DFT results

[DFT-PBEsol] Sn3SiO8 [R-3], +2.4% biaxial strain in the (0001) plane, other dimensions held: average nearest-neighbor distance = 1.942 Å, shortest center-to-vertex distance in the Sn coordination polyhedron = 2.052 Å, longest Sn bond length in the first coordination shell = 2.207 Å
[MACE-MPA-0 (machine-learned potential)] ordered Sn0.5Si0.5O2 [C2, no. 5]: volume per atom = 19.6 Å³ per atom
[EAM (force field)] AgCu2Al [R3m, no. 160]: bulk modulus K = 115 GPa
[DFT-r2SCAN] WS2 (tungsten(IV) sulfide), 2D sheet, biaxial strain ε∥ = +0.8%: electron affinity (EA) = 4.13 eV
[DFT-PBE] rock salt silver monochloride [Fm-3m, no. 225], biaxially strained by +3% in the (110) plane: volume per atom = 22.4 Å³ per atom [experiment: unstrained AgCl (Fm-3m): volume 21.33 Å³/atom (diffraction)]
[DFT-r2SCAN] half-Heusler ScNiBi [F-43m, no. 216]: lowest q = 0 optical phonon frequency ν_opt (minus sign if imaginary) = 177.3 cm⁻¹
[GFN1-xTB (tight binding)] WSSe, 2D sheet, biaxial strain ε∥ = -2.4%: lowest q = 0 optical phonon frequency ν_opt (minus sign if imaginary) = 216.6 cm⁻¹
[rev-vdW-DF2] MnPS3 (manganese thiophosphate) [C2/m, no. 12], +1.5% [010] uniaxial strain, lateral dimensions fixed: largest atomic spin magnetic moment = 4.170 μB, E(ε) − E(0) = 1.241 meV/atom, tension-positive uniaxial stress = 1.469 GPa [experiment: unstrained MnPS3 (C2/m): ordered moment 4.43 μB (for Mn, by neutron diffraction)]
[DFT-PBE] ordered ScGa0.5Al0.5 [Cmmm, no. 65], +2.4% biaxial strain in (100), no Poisson relaxation: density of states N(E) averaged over approximately EF ± 0.2 eV = 0.673 states/eV per atom, average Fermi velocity = 3.121 10⁵ m/s, E(ε) − E(0) = 10.81 meV/atom, mean in-plane stress σ∥ (positive = tensile) = 3.804 GPa
[DFT-r2SCAN] IrAuZn2Ge2 [R3m] (remark: doubtful: it includes the strain energy of another functional's geometry): E_form = -0.14 eV atom⁻¹
[DFT-PBE] CaAgAs [P-62m], +0.8% biaxial strain in the (0001) plane: E(ε) − E(0) = 0.932 meV/atom, mean in-plane stress σ∥ (positive = tensile) = 0.887 GPa
[MACE-MPA-0 (machine-learned potential)] WReO6 [P4/mmm, no. 123]: C44 = 63.41 GPa, ν_VRH = 0.267, polycrystalline longitudinal sound velocity = 7.257 km/s, polycrystalline transverse sound velocity = 4.092 km/s, Debye temperature from elastic wave velocities = 562.3 K
[PET-MAD-S 1.6 (machine-learned potential)] MgGa2GeN4 [I-4], +1.5% biaxial strain in the (110) plane: volume per atom = 11.8 Å³ per atom
[DFT-PBE] ordered AgAl0.5Ga0.5Se2 [I-4, no. 82]: unit-cell edge length a = 6.039 Å, c-axis lattice parameter = 11.19 Å, density ρ = 5.115 g/cm3, average nearest-neighbor distance = 2.492 Å
[PET-OMAD-S (machine-learned potential)] In3Al2BN6 [P3m1, no. 156] (remark: without LO-TO splitting): maximum zone-center phonon frequency (no LO-TO splitting) = 1149 cm⁻¹
[DFT-PBE] Mg2AlTaO6 [Fm-3m, no. 225]: average electron effective mass = 0.31 m₀